Computed values

formula, space group, system, method, remark, result, expt.
MnO2, Pnnm, +3% uniaxial strain along [001], PBEsol, -, longest O bond length in the first coordination shell 1.885 Å; average transverse strain -0.910 %, -
Hg3S2Se, Imm2, -, MACE-MPA-0 (machine-learned potential), -, cell volume per atom 28.4 Å3/atom, -
NaAg4Sb2, R-3m, -, PBE, -, cell volume per atom 23.3 Å3/atom, -
ordered NiGe0.5Si0.5, Pmc21, +1.5% uniaxial strain along [100], MACE-MPA-0 (machine-learned potential), -, ΔE vs. the undeformed cell 0.533 meV atom⁻¹; uniaxial stress (tension positive) 0.917 GPa, -
Si3C, P3m1, "+2.4% biaxial strain in the (0001) plane, other dimensions held", GFN1-xTB (tight binding), -, N(E) within ~0.4 eV of EF 0.161 states/eV per atom; ΔE vs. the undeformed cell 14.52 meV atom⁻¹; average of the two in-plane principal stresses (tension taken as positive) 5.631 GPa, -
NbMoN2, P-6m2, at 5 GPa, PBE, -, cell volume per atom 10.4 Å3/atom, -
TiRuNiAl, P4mm, -, PBE, doubtful, average electron speed at the Fermi level 3.586 10⁵ m/s, -
Nb2CoAlS2, Pm, -, PBE, -, cell volume per atom 15.3 Å3/atom, -
L10 PdZn, -, -0.8% uniaxial strain along [001], PBEsol, -, N(E) within ~0.2 eV of EF 0.212 states/eV per atom; average electron speed at the Fermi level 11.37 10⁵ m/s; ΔE vs. the undeformed cell 0.190 meV atom⁻¹; uniaxial stress (tension positive) -0.593 GPa, -
GeS, R3m, -, LDA, -, cell volume per atom 18.7 Å3/atom, GeS (Pnma): volume = 20.48 Å³/atom (diffraction)
Sr2HfSnO6, Fm-3m, -, revTPSS, doubtful, hole effective mass (harmonic mean over directions) 1.156 m_0, -
Co3NiGe2Si2, Pm, -, PBEsol, -, enthalpy of formation -0.47 eV/atom, -
fluorite-type PtAl2, -, -1% biaxial strain in the (001) plane, PET-OMAD-S (machine-learned potential), -, softest optical mode frequency at q = 0 (negative if unstable) 241.5 cm^-1, -
Pb2ZrSnO6, Amm2, -, MACE-MPA-0 (machine-learned potential), -, softest optical mode frequency at q = 0 (negative if unstable) -65.39 cm^-1, -
Sr2CrGeO6, Fm-3m, on the lattice of Sr2CrSnO6, PBEsol, -, N(E) within ~0.2 eV of EF 0.408 states/eV per atom; spin polarisation near the Fermi level 100 %; largest local magnetic moment (spin contribution) 1.995 μ_B, -
Ti2PtPdSi4, Pm, "-3.6% biaxial strain in the (100) plane, other dimensions held", MACE-MPA-0 (machine-learned potential), doubtful: it relaxed to a cell whose proportions differ from the given one's by over 8%, ΔE vs. the undeformed cell 27.77 meV atom⁻¹; average of the two in-plane principal stresses (tension taken as positive) -8.432 GPa, -
cubic PbZrO3, -, -, PBEsol, -, cell volume per atom 14.2 Å3/atom, "PbZrO3 (Pbam): volume = 14.25 Å³/atom (300 K, diffraction)"
SnGe2Si3N8, Pm, at 15 GPa, r2SCAN, -, conduction-band effective mass 0.44 m_0, -
Cu2GaAlTe4, I-4, -, PBE0, -, calculated electronic band gap 2.18 eV, "Cu2GaAlTe4 (alloy, I-42d): band gap = 1.65 eV (film, optical absorption)"
α-Li3AlH6, -, +2% uniaxial strain along [0001], HSE06@PBE, -, calculated Eg (direct) 4.863 eV, -
Ga2AlAs3, I-4m2, -, WC, -, cell volume per atom 23.1 Å3/atom, -
α-InI3O9, -, -, r2SCAN, without LO-TO splitting, highest Γ-point phonon frequency 842 cm^-1, -
galena (PbS), Fm-3m, +4.5% uniaxial strain along [110], GW (G₀W₀@LDA), -, calculated Eg (direct) 0.841 eV, "unstrained PbS (rocksalt, Fm-3m): smallest direct gap = 0.41 eV (300 K)"
RuCoB, Fmmm, -, LDA, doubtful: it includes the strain energy of another functional's geometry, enthalpy of formation -0.15 eV/atom, -
Ba3SeTe2, P-6m2, -, PBEsol, -, mass per unit volume 5.161 g/cm³; average nearest-neighbour interatomic distance 3.407 Å; cell length a 4.734 Å; lattice parameter c 12.37 Å; average first-shell bond length around the Ba site 3.472 Å, -
CsGaO2, Fd-3m, at 5 GPa, PET-OMAD-S (machine-learned potential), -, cell volume per atom 17.6 Å3/atom, -
W3Nb3Al2C4, P3m1, -, r2SCAN, -, N(E) within ~0.4 eV of EF 0.461 states/eV per atom, -
GaTe, -, "isolated sheet, on the lattice of GaSe", HSE06@PBE, -, EA 3.41 eV, -
MoCrNi2, P4/mmm, -, SevenNet-0 (machine-learned potential), -, elastic tensor component C44 113.7 GPa; Poisson's ratio (Voigt–Reuss–Hill average) 0.370; aggregate compressional wave velocity VP 6.426 km s⁻¹; transverse acoustic velocity vT in polycrystalline form 2.916 km s⁻¹; ΘD (elastic) 424.4 K, -
SiO2, I41/amd, -1.6% uniaxial strain along [100], HSE06@PBE, -, calculated Eg (direct) 8.638 eV, "unstrained SiO2 (P42/mnm): optical gap = 8.75 eV (single crystal, 290 K, optical absorption threshold)"
rhodochrosite (MnCO3), -, -, B3LYP, -, calculated electronic band gap 5.43 eV, -
InAl2P3, P3m1, -3.6% biaxial strain in the (0001) plane, PBEsol, -, cell length a 3.819 Å; lattice parameter c 9.930 Å; mass per unit volume 3.465 g/cm³; average nearest-neighbour interatomic distance 2.364 Å; minimum distance from Al to its nearest neighbors 2.343 Å; longest Al bond length in the first coordination shell 2.365 Å, -